Simulation summary

According to PBE+U, Pd7Gd2Si3 in #191 has a volume of 18 Å³ per atom. According to SevenNet-l3i5 (machine-learned potential), PbNdZnTaO6 in F-43m has a volume of 13 Å³ per atom. According to SevenNet-0 (machine-learned potential), YScO3 in #161 has a volume of 13 Å³ per atom. According to SevenNet-0+D3(BJ) (machine-learned potential), AlInCdO4 in #160 (uniaxially strained by +1% along [11-20]) has a volume of 13 Å³ per atom. At the r2SCAN level, Cr2CdS4 thiospinel (+1% biaxial strain parallel to (001)) shows a volume of 20 Å³ per atom. Experiment gives unstrained Cr2CdS4 (Fd-3m) a volume of 19.05 Å³/atom (diffraction). According to PBE, SrB6 in #221 has a volume of 11 Å³ per atom. At the PBE level, Er2Nd5Mn8Si10 in Cmmm shows a volume of 18 Å³ per atom. At the PBEsol level, LiBiWO6 in Imma shows a volume of 16 Å³ per atom. At the PET-OMat-S (machine-learned potential) level, ordered Ge0.2Si0.8 in #160 shows a volume of 21 Å³ per atom. At the rev-vdW-DF2 level, WMoO6 in P21/m shows a volume of 13 Å³ per atom. According to r2SCAN, Y3TiO6 in P-62m has a volume of 17 Å³ per atom. According to r2SCAN, SiGeP2O in #4 (+0.5% biaxial strain parallel to (010)) has a volume of 19 Å³ per atom. According to PBE, Ti2NbSi6 in #21 (uniaxially strained by +0.75% along [010]) has a volume of 14 Å³ per atom. At the PET-OMat-S (machine-learned potential) level, NdLaH6 in #166 (+0.75% biaxial strain parallel to (0001)) shows a volume of 11 Å³ per atom. At the PBE level, hexagonal-diamond Ge in P63/mmc (at 1.5 GPa) shows a volume of 24 Å³ per atom. As measured, Ge (Fd-3m) at ambient pressure has a volume of 22.64 Å³/atom (298 K, diffraction). At the PET-OMat-S (machine-learned potential) level, WO3 in #61 (uniaxially strained by -1% along [001]) (remark: doubtful) shows a volume of 14 Å³ per atom. Experiment gives unstrained WO3 (P21/c) a volume of 13.22 Å³/atom (diffraction). According to PBEsol, W8CoNiSi2 in P422 (-1.5% biaxial strain in the (001) plane) has a volume of 14 Å³ per atom. According to MACE-MPA-0 (machine-learned potential), NbHf5C6 in #12 (-2% biaxial strain parallel to (001)) has a volume of 12 Å³ per atom. At the vdW-DF-C09 level, As2Pd in I4/mmm shows a volume of 18 Å³ per atom. In experiments on As2Pd (Pa-3), the volume is 17.87 Å³/atom (diffraction). At the r2SCAN level, CuNbBr2F in #10 shows a volume of 21 Å³ per atom. At the MACE-MPA-0 (machine-learned potential) level, Al2ScBiO6 in #121 (at 8 gigapascals) shows a volume of 10 Å³ per atom. At the PBEsol level, HfSrO3 in #127 (uniaxially strained by -1.5% along [110]) shows a volume of 13 Å³ per atom. At the PBE level, CoAg in R-3m shows a volume of 15 Å³ per atom. At the PET-MAD-S 1.6+D3(BJ) (machine-learned potential) level, CuK5S3 in #189 shows a volume of 31 Å³ per atom. At the LDA level, Ta2Zr in #139 (uniaxially strained by +3% along [001]) shows a volume of 19 Å³ per atom. According to PW91, NbTaLi2O6 in #148 (uniaxially strained by +1% along [1-100]) has a volume of 11 Å³ per atom. At the PET-MAD-S 1.6 (machine-learned potential) level, W2MoN3 in P-6m2 (-1% biaxial strain in the (0001) plane) shows a volume of 10 Å³ per atom. According to r²SCAN+rVV10, Al4Se3S in P3m1 has a volume of 24 Å³ per atom. At the MACE-MPA-0 (machine-learned potential) level, LaScMn2O6 in P-3m1 shows a volume of 13 Å³ per atom. At the MACE-MPA-0 (machine-learned potential) level, half-Heusler CoNbSb in #216 shows a volume of 18 Å³ per atom. According to PBE, Ag3PdMn10 in #194 has a volume of 17 Å³ per atom. At the PET-OMat-S (machine-learned potential) level, cobalt blue (Al2CoO4) (uniaxially strained by -1.2% along [110]) shows a volume of 10 Å³ per atom.